Computed values

| Crystal | Symmetry | Theory | Remark | Volume per atom [Å^3/atom] | measured |
|---|---|---|---|---|---|
| SrSO3 | No. 11 | PBEsol | - | 13.9 | - |
| Hf2SiGeO8 | Cmmm | PBEsol | - | 10.5 | - |
| VHfO4 | No. 65 | r2SCAN | - | 11.2 | - |
| ordered SnS1.5Te0.5 | No. 166 | PET-OMAD-S (machine-learned potential) | - | 25.1 | - |
| SnPbSSe | No. 8 | SevenNet-0 (machine-learned potential) | - | 27.6 | - |
| Sc4COCl4 | No. 10 | PBE+D3(BJ) | - | 17.3 | - |
| HfSeTe | No. 156 | optB86b-vdW | - | 27.4 | - |
| TiNbCN | R3m | PBEsol | - | 10.2 | - |
| MgKSb | No. 129 | SevenNet-l3i5 (machine-learned potential) | - | 32.8 | volume 31.65 Å³/atom (diffraction) |
| TaCrO4 | No. 109 | MACE-MPA-0 (machine-learned potential) | - | 11.3 | - |
| ZrMoP2 | Imm2 | PBEsol | - | 16.0 | - |
| AgCoSi4 | No. 166 | PBEsol | - | 15.1 | - |
| Mo2S3Se | P21/m | r²SCAN+rVV10 | - | 18.8 | - |
| Zr7HfC3N5 | No. 8 | PET-OMat-S (machine-learned potential) | - | 12.4 | - |
| MoCrCa2O8 | No. 119 | TPSS | doubtful | 14.7 | - |
| L10 MnGa | P4/mmm | CHGNet 0.3.0 (machine-learned potential) | - | 13.6 | - |
| AuCuAl2 | P21/m | PBEsol | - | 15.5 | - |
| WTi3Se5S3 | P3m1 | rVV10 | - | 21.2 | - |
| Cd2SSe | Pmn21 | Stillinger-Weber (force field) | - | 26.2 | - |
| In8Mg4SbAs3 | No. 8 | PET-OMat-S (machine-learned potential) | - | 26.1 | - |
| chalcopyrite GaCuSe2 | No. 122 | PET-OMat-S (machine-learned potential) | - | 22.6 | volume 21.76 Å³/atom (293 K, diffraction) |
| w-AlN | - | MACE-MPA-0 (machine-learned potential) | - | 10.7 | volume 10.43 Å³/atom (diffraction) |
| Ag2CoSn | F-43m | PBEsol | - | 16.0 | - |
| SnGeO4 | Cmmm | PBEsol | - | 10.8 | - |
| β-InSe | - | PET-OMat-S+D3(BJ) (machine-learned potential) | - | 29.5 | - |
| Pt4Ru | No. 139 | PBE | - | 15.2 | - |
| CdPtSb3 | No. 107 | PBE+D3(BJ) | - | 22.8 | - |
| PtSnS4 | No. 12 | rev-vdW-DF2 | - | 21.1 | - |
| Al3Ga2InAs3P3 | No. 1 | GFN1-xTB (tight binding) | - | 22.7 | - |
| VNbGa2Pb4O12 | No. 139 | PET-OMat-S (machine-learned potential) | - | 12.6 | - |
| AlInScN3 | No. 8 | PET-MAD-S 1.6+D3(BJ) (machine-learned potential) | - | 10.7 | - |
| MnP-type PdGe | - | PBE | - | 16.6 | volume 15.75 Å³/atom (diffraction) |